crystal	space group	system	functional	result	lab value
YRu$_{3}$SnSi	P-6m2	+2.4% biaxial strain in the (0001) plane	PBE	lattice constant a 5.806 Å; c-axis length 3.824 Å; D$_{calc}$ 8.017 g/cm³; mean nearest-neighbour (NN) spacing 2.641 Å; distance from ruthenium to the closest atom in its first coordination shell 2.469 Å; longest center-to-vertex distance in the Ru coordination polyhedron 3.101 Å	-
Pd$_{3}$Ru$_{2}$PtSi$_{3}$	Amm2	-1% biaxial strain in the (001) plane	PBEsol	lattice constant a 3.650 Å; cell length b 10.61 Å; c-axis length 6.432 Å; D$_{calc}$ 10.68 g/cm³; mean nearest-neighbour (NN) spacing 2.404 Å; distance from platinum to the closest atom in its first coordination shell 2.360 Å	-
WO3	P1	-2.25% biaxial strain in the (001) plane	PBE	lattice constant a 7.227 Å; cell length b 7.534 Å; c-axis length 8.445 Å; D$_{calc}$ 5.968 g/cm³; mean nearest-neighbour (NN) spacing 1.827 Å; distance from tungsten to the closest atom in its first coordination shell 1.719 Å	unstrained WO3 (monoclinic, P21/c): density 7.2 g/cm³
GeSb$_{2}$SeTe$_{3}$	R3m	-1.5% uniaxial strain along [11-20]	rev-vdW-DF2	lattice constant a 4.220 Å; c-axis length 40.68 Å; D$_{calc}$ 6.236 g/cm³; mean nearest-neighbour (NN) spacing 2.925 Å; distance from selenium to the closest atom in its first coordination shell 2.856 Å; longest center-to-vertex distance in the Se coordination polyhedron 3.129 Å	-
TaWCo$_{6}$	P4/mmm	-2.4% biaxial strain in the (001) plane	PBEsol	lattice constant a 3.482 Å; c-axis length 7.296 Å; D$_{calc}$ 13.48 g/cm³; mean nearest-neighbour (NN) spacing 2.462 Å; distance from tantalum to the closest atom in its first coordination shell 2.462 Å; longest center-to-vertex distance in the Ta coordination polyhedron 2.551 Å	-
HfWO$_{5}$	Pmn2$_{1}$	-	r²SCAN	lattice constant a 3.836 Å; cell length b 3.925 Å; c-axis length 13.21 Å; D$_{calc}$ 7.388 g/cm³; mean nearest-neighbour (NN) spacing 1.889 Å; distance from hafnium to the closest atom in its first coordination shell 1.969 Å	-
Cd$_{3}$ZnTe$_{4}$	Cm	-	PBE	lattice constant a 17.01 Å; cell length b 4.574 Å; c-axis length 15.87 Å; D$_{calc}$ 5.546 g/cm³; mean nearest-neighbour (NN) spacing 2.774 Å; β angle of the conventional unit cell 117.7 degrees	-
Mg$_{5}$ZnO$_{6}$	C2/m	-	PBE	lattice constant a 15.66 Å; cell length b 3.016 Å; c-axis length 5.219 Å; D$_{calc}$ 4.043 g/cm³; mean nearest-neighbour (NN) spacing 2.121 Å; β angle of the conventional unit cell 109.5 degrees	-
In$_{2}$PAs	Cm	-0.8% biaxial strain in the (001) plane	PBEsol	lattice constant a 21.80 Å; cell length b 4.200 Å; c-axis length 7.351 Å; D$_{calc}$ 5.258 g/cm³; mean nearest-neighbour (NN) spacing 2.559 Å; distance from arsenic to the closest atom in its first coordination shell 2.597 Å	-
H$_{2}$InFeO$_{4}$	Pm	-	PBEsol	lattice constant a 3.229 Å; cell length b 3.875 Å; c-axis length 6.461 Å; D$_{calc}$ 5.021 g/cm³; mean nearest-neighbour (NN) spacing 1.597 Å; β angle of the conventional unit cell 104.5 degrees	-
CuGaO$_{2}$ (copper(I) gallium oxide)	R3m	at 1.5 GPa	PBE	lattice constant a 3.277 Å; c-axis length 15.86 Å; D$_{calc}$ 5.579 g/cm³; mean nearest-neighbour (NN) spacing 1.918 Å	CuGaO2 (R-3m) at ambient pressure: density 6.034 g/cm³ (X-ray)
Pb$_{2}$ScTaS$_{6}$	C2/m	-	PBE	lattice constant a 11.79 Å; cell length b 6.926 Å; c-axis length 6.969 Å; D$_{calc}$ 5.979 g/cm³; mean nearest-neighbour (NN) spacing 2.555 Å	-
Ge$_{5}$Si$_{3}$	Cm	-	PBEsol	lattice constant a 13.10 Å; cell length b 3.953 Å; c-axis length 6.843 Å; D$_{calc}$ 4.259 g/cm³; mean nearest-neighbour (NN) spacing 2.397 Å; β angle of the conventional unit cell 100.1 degrees	-
Ir$_{4}$CoCu$_{4}$Al$_{7}$	Cmm2	-1.5% biaxial strain in the (100) plane	LDA	lattice constant a 5.098 Å; cell length b 7.805 Å; c-axis length 10.15 Å; D$_{calc}$ 10.45 g/cm³; mean nearest-neighbour (NN) spacing 2.489 Å; distance from aluminum to the closest atom in its first coordination shell 2.472 Å	-
LaTaTe	P4/nmm	at 8 GPa	PBE	lattice constant a 3.913 Å; c-axis length 10.29 Å; D$_{calc}$ 9.432 g/cm³; mean nearest-neighbour (NN) spacing 2.987 Å; distance from lanthanum to the closest atom in its first coordination shell 3.097 Å; longest center-to-vertex distance in the La coordination polyhedron 3.913 Å	-
SnSiO$_{4}$	Pmn2$_{1}$	+2.4% biaxial strain in the (001) plane	PBE	lattice constant a 3.059 Å; cell length b 9.408 Å; c-axis length 4.368 Å; D$_{calc}$ 5.569 g/cm³; mean nearest-neighbour (NN) spacing 1.881 Å; distance from silicon to the closest atom in its first coordination shell 1.770 Å	-
1T-hafnium(IV) selenide	-	at 4 GPa	r²SCAN+D3(BJ)	lattice constant a 3.683 Å; c-axis length 5.873 Å; D$_{calc}$ 8.096 g/cm³; mean nearest-neighbour (NN) spacing 2.641 Å; distance from selenium to the closest atom in its first coordination shell 2.641 Å; longest center-to-vertex distance in the Se coordination polyhedron 2.641 Å	HfSe2 (P-3m1) at ambient pressure: a = 3.742, c = 6.16 Å, density 7.46 g/cm³
Ti3CN2	P-3m1	+0.5% biaxial strain in the (11-20) plane	PBE	lattice constant a 3.033 Å; c-axis length 7.442 Å; D$_{calc}$ 5.162 g/cm³; mean nearest-neighbour (NN) spacing 2.129 Å; distance from nitrogen to the closest atom in its first coordination shell 2.124 Å; longest center-to-vertex distance in the N coordination polyhedron 2.174 Å	-
ScGaSi2O7	C2	-	PBEsol	lattice constant a 6.330 Å; cell length b 8.307 Å; c-axis length 4.655 Å; D$_{calc}$ 3.924 g/cm³; mean nearest-neighbour (NN) spacing 1.706 Å; β angle of the conventional unit cell 102.0 degrees	-
Na$_{14}$Co$_{2}$O$_{9}$	P-3	-	PBE+U	lattice constant a 6.659 Å; c-axis length 9.378 Å	-
ZrTi$_{4}$N$_{5}$	Immm	+2% biaxial strain in the (001) plane	r²SCAN	lattice constant a 3.112 Å; cell length b 4.422 Å; c-axis length 15.08 Å; D$_{calc}$ 5.645 g/cm³; mean nearest-neighbour (NN) spacing 2.144 Å; distance from nitrogen to the closest atom in its first coordination shell 2.123 Å	-
LiY$_{3}$Pd$_{2}$Cd$_{2}$	R-3m	-	PBE	lattice constant a 4.684 Å; c-axis length 30.39 Å; D$_{calc}$ 6.136 g/cm³; mean nearest-neighbour (NN) spacing 2.907 Å	-
Cr$_{6}$Fe$_{16}$Si$_{7}$	Fm-3m	-	PBE	lattice constant a 11.06 Å	-
LuFe4B3O10	Cm	-	PBE+U	lattice constant a 7.653 Å; cell length b 15.26 Å; c-axis length 3.348 Å; β angle of the conventional unit cell 100.8 degrees	-
ScFeGe	P-62m	-	PBE	lattice constant a 6.482 Å; c-axis length 3.968 Å; D$_{calc}$ 5.985 g/cm³; mean nearest-neighbour (NN) spacing 2.583 Å; distance from germanium to the closest atom in its first coordination shell 2.468 Å; longest center-to-vertex distance in the Ge coordination polyhedron 2.773 Å	a = 6.532, c = 3.874 Å (2 K, neutron powder diffraction)
NbMoS2Se2	P-6m2	+1.5% biaxial strain in the (0001) plane	PBE+D3(BJ)	lattice constant a 3.342 Å; c-axis length 12.14 Å; D$_{calc}$ 5.811 g/cm³; mean nearest-neighbour (NN) spacing 2.506 Å; distance from sulfur to the closest atom in its first coordination shell 2.474 Å; longest center-to-vertex distance in the S coordination polyhedron 2.474 Å	-
Al$_{2}$Au	I4/mcm	at 9 GPa	PBEsol	lattice constant a 6.066 Å; c-axis length 5.232 Å; D$_{calc}$ 8.657 g/cm³; mean nearest-neighbour (NN) spacing 2.581 Å; mean bond length between the Au site and its 10 nearest neighbours 2.648 Å	Al2Au (C1, Fm-3m) at ambient pressure: density 7.5 g/cm³
wolframite nickel tungsten oxide	-	-3.6% uniaxial strain along [001]	r²SCAN	lattice constant a 4.643 Å; cell length b 5.726 Å; c-axis length 4.742 Å; D$_{calc}$ 8.075 g/cm³; mean nearest-neighbour (NN) spacing 1.871 Å; distance from oxygen to the closest atom in its first coordination shell 1.810 Å	NiWO4 (monoclinic wolframite, P2/c): a = 4.599, c = 4.907 Å (diffraction, on the paper's own axes)
Cs$_{2}$CuAlI$_{6}$	Fm-3m	-	PBE	lattice constant a 11.52 Å; D$_{calc}$ 4.855 g/cm³; mean nearest-neighbour (NN) spacing 3.095 Å	-
PbSrTa$_{2}$O$_{6}$	P4/mmm	+1.5% biaxial strain in the (110) plane	r²SCAN	lattice constant a 4.034 Å; c-axis length 8.230 Å; D$_{calc}$ 9.337 g/cm³; mean nearest-neighbour (NN) spacing 2.184 Å; distance from oxygen to the closest atom in its first coordination shell 2.018 Å; longest center-to-vertex distance in the O coordination polyhedron 2.083 Å	-
Gd4N2Se3	Pnnm	-	PBE+U	lattice constant a 7.006 Å; cell length b 15.23 Å; c-axis length 3.944 Å	-
NaVSi2O6	C2/c	-	PBE+U	lattice constant a 9.806 Å; cell length b 8.871 Å; c-axis length 5.380 Å; β angle of the conventional unit cell 106.9 degrees	a = 9.634, b = 8.741, c = 5.296 Å (on the paper's own axes)